We ran HSE06 on C12H6O4·2H2O in P-1, #2 and found that its calculated energy band gap is 3.47 eV. When C16H12N2O2 in P-1, #2 is calculated with HSE06, the calculated energy band gap is 3.60 eV. Experiment gives CuCrO2 (R-3m) a band gap of 3.2 eV. When CuCrO2 in R-3m is calculated with HSE06, the calculated energy band gap is 3.26 eV. When V4Sr4O11 in Pm, #6 is calculated with HSE06, the calculated energy band gap is 1.60 eV. In experiments on MoO3 (orthorhombic alpha-MoO3, Pnma), the band gap is 3.2 eV. We ran HSE06 on MoO3 in Pc, #7 and found that its calculated energy band gap is 2.39 eV. We ran r2SCAN on Rh2Nb in Cmmm, #65 and found that its calculated energy band gap is 0.00 eV. When Ni24Pt5 in I-43m is calculated with HSE06, the calculated energy band gap is 0.00 eV. When PbCs2I4 in C2/m, #12 is calculated with HSE06, the calculated energy band gap is 3.15 eV.